Computed values

With r²SCAN+rVV10, we obtain for C3 Sb2 Ta4 (space group P-3m1, No. 164) a magnetic moment per atom of 0.00 μB per atom.

With r²SCAN+U, we obtain for Ba2CoMoO6 (space group Fm-3m) (face: (1 1 0)) a ΔG(*OH) of -0.30 eV.

With HSE06, we obtain for Ba1 O4 Ra1 (space group P2_1/m, No. 11) a computed band gap of 5.17 eV.

With r2SCAN, we obtain for Ba3 K1 Mg1 N8 Ta3 (space group P2_1/c, No. 14) a formation energy per atom of -1.25 eV per atom.

With HSE06 with spin-orbit coupling where it matters, at 300 K, we obtain for Ga2Si2O7 (space group P21/c) (carriers: electrons) a HSE06 electron DOS mass of 0.43 mₑ.

With r2SCAN, we obtain for a (110) slab of Pd4 Ti1 Zn3 (space group Im-3m, No. 229) a γ_surf of 1.26 J/m^2.

With r2SCAN, we obtain for In1 La1 Li2 Mg12 S16 (space group P4/mmm, No. 123) a ρ of 3.03 g/cm^3 and an energy of cohesion of 4.04 eV per atom.

With derived from r²SCAN, and from the RPA on the lowest face (on RPBE's orbitals, with r²SCAN's relaxation), we obtain for Ca2 Cu2 Ga1 (space group Immm, No. 71) a shear modulus × atomic spacing / surface energy (RPA) of 9.3.

With r2SCAN, we obtain for Al4 Mg1 Sc5 (space group P4/mmm, No. 123) an E_surf for the lowest-energy termination of the most easily formed face of 0.86 J/m^2, a work function ϕ of the energetically favoured termination of the easiest-to-form crystal face of 3.12 eV and a proportion of aluminum on the lowest-energy crystal face as viewed from above of 0.00 %.

With r2SCAN, we obtain for Cu1 Ni1 Si1 (space group P6_3/mmc, No. 194) a magnetic moment per atom of 0.00 μB per atom.

With the study of adsorption in HSE06 (starting from r²SCAN's structures), we obtain for a (0001) slab of Ge10 Si7 (space group R-3m, No. 166) (slab: large) a HSE06 adsorption energy of H of -0.24 eV.

Calculations on S4 Tl4 Zr1 (space group P-42_1c, No. 114) with r2SCAN yield a cell volume per atom of 31.9 A^3/atom. When S4 Tl4 Zr1 (P-1) is measured, the volume is 26.31 Å³/atom (296 K, diffraction).

With r2SCAN, we obtain for C2 In2 Nb3 (space group P-3m1, No. 164) a formation energy per atom of -0.50 eV per atom.

Calculations on Mn2Fe7Si3 (space group P-3m1) with r2SCAN yield a largest site-resolved magnetic moment of 2.65 μB, a saturation magnetization of 0.00 T, an abs((N_↑ − N_↓)/(N_↑ + N_↓)) at EF of 0.00 % and a FM stabilisation energy against the most favourable competing order of -15 meV per magnetic atom.

Calculations on Ag1 Al1 Be2 Te4 (space group Pmn2_1, No. 31) with r²SCAN+rVV10 yield a computed lowest direct bandgap of 2.23 eV.

With r²SCAN+rVV10, we obtain for a (10-11) slab of boron nitride (space group R3m, No. 160) (remark: may be polar) a γ_surf of 3.79 J/m^2.